{"compound": "ScCrC2", "space_group": "Pmmn", "system": "(012) slab", "method": "r2SCAN", "specific surface energy [J/m^2]": 2.07}
{"compound": "Y3As2Te", "space_group": "P-3m1", "system": "(10-12) slab", "method": "r2SCAN", "WF [eV]": 3.05}
{"compound": "Mg2MnWO6", "space_group": "R3", "method": "r2SCAN+U", "V/N [A^3/atom]": 10.9}
{"compound": "beta-NaFeO2-type magnesium silicon nitride", "system": "temperature: 300", "observed": "thermal conductivity = 21.9 W/(m K) (ceramic)", "method": "r2SCAN", "c-axis lattice thermal conductivity at room temperature from the Boltzmann transport equation with r2SCAN [W/m-K]": 60.36}
{"compound": "Na2AuSb", "space_group": "Cmcm", "system": "temperature: 300, mass of: Au, mass: 50.0", "method": "Boltzmann equation in r2SCAN, with Au's mass set to 50", "r2SCAN Boltzmann-transport lattice thermal conductivity κ_lat at room temperature, averaged over x, y and z, with the mass of one element artificially changed [W/m-K]": 0.96, "largest eigenvalue of κ_lat (r2SCAN, phonon BTE, T = 300 K, one element's mass altered) [W/m-K]": 1.15, "κ_lat along the lowest-conductivity axis (T = 300 K, BTE, r²SCAN, mass of one atomic species changed) [W/m-K]": 0.80, "r2SCAN-BTE phonon thermal conductivity anisotropy factor (highest/lowest direction) at room temperature after changing the atomic mass of one element": 1.44, "mean phonon thermal conductivity of the isotopically pure crystal at room temperature from the Boltzmann transport equation in r2SCAN, with the mass of one element altered [W/m-K]": 0.96, "average frequency-normalised phonon broadening at room temperature from Boltzmann transport in r2SCAN with a modified mass for one element [%]": 7.08}
{"compound": "LaCdGa", "space_group": "C2/m", "method": "r2SCAN", "theoretical energy gap [eV]": 0.00}
{"compound": "Ga2GeO5", "space_group": "Pnnm", "method": "r2SCAN", "B0 [GPa]": 132}
{"compound": "Na2HgO2", "space_group": "I4/mmm", "observed": "volume = 15.49 Å³/atom (diffraction)", "method": "r2SCAN+rVV10", "V/N [A^3/atom]": 14.9}
{"compound": "InAlSb2", "space_group": "R3m", "method": "G0W0 from r2SCAN (with r2SCAN's spin-orbit coupling added)", "theoretical Eg^dir (G0W0+SOC) [eV]": 0.97, "theoretical ΔEg (direct minus fundamental, SOC-corrected G0W0) [eV]": 0.00}
{"compound": "TaVO4", "space_group": "I41md", "method": "r2SCAN+U", "net magnetization [μB/atom]": 0.33}
{"compound": "In3CrO6", "space_group": "Ia-3", "system": "gap: own, wavelength: 589, thickness: 500", "method": "r2SCAN+U with independent particles and r2SCAN+U's gap, at 589 nm", "real part of the refractive index at 589 nm (provided the direct gap exceeds the photon energy)": 2.227, "birefringence at 589 nm (if below the direct band gap)": 0.000}
{"compound": "Ba2CuIrO6", "space_group": "I4/m", "method": "Meep, on r2SCAN with the gap of HSE06", "extinction ratio of the wire grid at 248 nm [dB]": 4.7, "TM transmittance of the wire-grid polarizer at 248 nm [%]": 71}
{"compound": "Li2TaNbO6", "space_group": "R3", "method": "r2SCAN", "maximum directional lattice thermal conductivity at room temperature from the Boltzmann transport equation with r2SCAN [W/m-K]": 5.87}
{"compound": "TaAl", "space_group": "Cmmm", "system": "(100) slab", "method": "r2SCAN", "WF [eV]": 4.17}
{"compound": "MgZr3O", "space_group": "Cmcm", "method": "r2SCAN", "net magnetization [μB/atom]": 0.00}
{"compound": "Ca4Se3", "space_group": "R-3m", "method": "r2SCAN", "net transport spin polarization along the majority-spin direction [%]": 0.00, "smallest principal plasma frequency [eV]": 0.57, "plasma frequency maximized over polarization directions [eV]": 1.20, "ρ0λ [10⁻¹⁶ Ω m²]": 141.5, "resistivity times electron mean free path along the axis where the product is smallest [10⁻¹⁶ Ω m²]": 104.8, "ρ0λ along the worst transport axis [10⁻¹⁶ Ω m²]": 471.2}
{"compound": "Cr2TeO6", "space_group": "P42/mnm", "system": "temperature: 300", "method": "HSE06", "HSE06-BTE ratio of four-phonon to total scattering for heat-conducting modes at room temperature [%]": 2.0, "MFP below which phonons contribute 50% of κ_lat at room temperature (HSE06, BTE) [nm]": 133.6}
{"compound": "β-gallium nitride", "observed": "GaN (P63mc): formation enthalpy = -160 kJ/mol, or -0.81 eV/atom (298 K, thermochemical tables)", "method": "r2SCAN+rVV10", "formation energy per atom [eV atom⁻¹]": -0.71}
{"compound": "LiNdO2", "space_group": "P21/c", "method": "a thermal average over PBEsol's bands (fitted to HSE06's)", "electron conductivity mass m*c from the HSE06 band structure [mₑ]": 1.367}
{"compound": "NiHfF6", "space_group": "Fm-3m", "method": "HSE06", "formation energy per atom [eV atom⁻¹]": -3.42}
{"compound": "Sr6Nb2O11", "space_group": "P1", "system": "(001) slab", "method": "r2SCAN", "remark": "may be polar", "specific surface energy [J/m^2]": 1.22}
{"compound": "Sc6MnBi2", "space_group": "P-62m", "system": "(21-30) slab, without spin polarization", "method": "PBEsol", "specific surface energy [J/m^2]": 1.12}
{"compound": "BaY2NiO5", "space_group": "Immm", "method": "Boltzmann equation in r2SCAN", "remark": "without scattering by spins", "lattice thermal conductivity anisotropy ratio κ_max/κ_min at room temperature (BTE, r2SCAN)": 1.54, "lattice thermal conductivity along the least conductive direction at room temperature (BTE, r2SCAN) [W/m-K]": 2.71, "r2SCAN BTE lattice thermal conductivity at room temperature, averaged over x, y and z [W/m-K]": 3.44}
{"compound": "NaLa2RuO6", "space_group": "P21/c", "method": "time-dependent r2SCAN", "position of the main maximum of −Im(1/ε) in TD-DFT [eV]": 30.7}